| Compound | Space group | Case | Method | Remark | Result | observed |
|---|---|---|---|---|---|---|
| Rb₃Mn₂Cl₇(0 0 1) | I4/mmm, #139 | - | r2SCAN+U+rVV10 | - | ionization potential (IP) 5.7 eV | - |
| GaAlN₂ | Pna2₁, #33 | temperature: 300 | Boltzmann equation in r2SCAN | - | avg. lattice thermal conductivity (LTC) at room temperature with the r2SCAN meta-GGA 108.7 W/m·K; lowest directional κL at room temperature (r2SCAN, phonon BTE) 107.06 W/m·K; max-to-min anisotropy ratio of the phonon thermal conductivity at room temperature from r²SCAN BTE calculations 1.04; ⟨Γ/ω⟩ (phonon BTE, r2SCAN, 300 K) 0.32 %; off-diagonal share of the lattice thermal conductivity at room temperature from r2SCAN Boltzmann transport 0.14 % | - |
| V₄GaC₃ | P6₃/mmc, #194 | - | r2SCAN, from the Fermi surface | - | direction-averaged plasma frequency 2.57 eV | - |
| NaMn3Cl8 | C2/m | - | r2SCANh | the magnetic order is undecided | net spin moment 0.0 μB per atom | - |
| Sr4Nb5O15 | C2/m | - | r²SCAN | - | mass per unit volume 5.45 g cm⁻³; energy above the lowest-energy combination of other phases 1 meV per atom; E_coh 6.54 eV per atom; total density of states (TDOS) at EF 0.21 per eV per atom | - |
| D022 VNi₃ | - | - | GGA-PBEsol | - | phonon-limited electrical resistivity at room temperature in the lowest-resistivity direction 13.46 μΩ cm; ρ_max/ρ_min over crystal directions 1.05; ρph(77 K) from Ziman's resistivity formula 1.30 μΩ cm; phonon-limited (1/ρ)(dρ/dT) at room temperature 0.392 % per K; Drude relaxation time at room temperature 23.7 fs; plasma frequency (PBEsol) 3.86 eV | - |
| BaHf₄N₆ | Cmcm, #63 | - | r2SCAN+rVV10 | - | volume 13 Å³ per atom | - |
| YCo₃ | P6₃/mmc, #194 | no spin | r²SCAN | - | volume 14 Å³ per atom | YCo3 (R-3m): volume = 14.79 Å³/atom (diffraction) |
| wurtzite-stannite CZGS | Pmn2₁, #31 | bands: hse06, direction: fastest, kelvin: 300, field: 100, length: 50, height: 0.72 | ensemble Monte Carlo (on r2SCAN's valleys corrected by HSE06, with an input set by hand) | with an input chosen by hand | electron vd,max 1.52 10⁷ cm/s; field required for 90% of maximum electron velocity 31 kV/cm; electric field at peak electron drift velocity 45 kV/cm; relative decrease in electron velocity between the peak-velocity field and twice that field 21 %; electron drift velocity vd at E = 100 kV/cm 1.14 10⁷ cm/s; mean electron energy ⟨E⟩ (F = 100 kV/cm) 0.518 eV | - |
| half-Heusler MnAuSn | - | - | phonons alone in PBEsol, with the spins held in order, at 300 K | - | intrinsic (phonon-limited) resistivity ρ at room temperature 10.65 μΩ cm | - |
| Nb₄SiC₃ MAX phase | - | - | r²SCAN | - | net spin moment 0.0 μB per atom | - |
| AgI₂ | C2/m, #12 | - | the Boltzmann equation for a metal (r2SCAN, scaled by Ziman's formula, with PBEsol's spin-orbit correction) | - | phonon-limited resistivity at 77 K from the Ziman formula (r2SCAN, including any spin-orbit correction) 17.91 μΩ cm | - |
| Gd₂CoSn₆ | Cmmm, #65 | - | r²SCAN | - | calculated bandgap energy 0.0 eV | - |
| MgGe(PO₄)₂ | C2/m, #12 | - | r²SCAN | - | bulk elastic modulus 101 GPa | - |
| Cu₁₁O₂(AsO₄)₆ | P-1, #2 | - | r2SCAN+U | - | Λ50 (r2SCAN+U phonon BTE, 300 K) 40.4 nm; r2SCAN+U BTE 4ph share of heat-carrying phonon scattering at room temperature 14.5 % | - |
| Ti₃Zn | Pm-3m, #221 | - | r2SCAN, from the Fermi surface | - | direction-averaged plasma frequency 2.49 eV | - |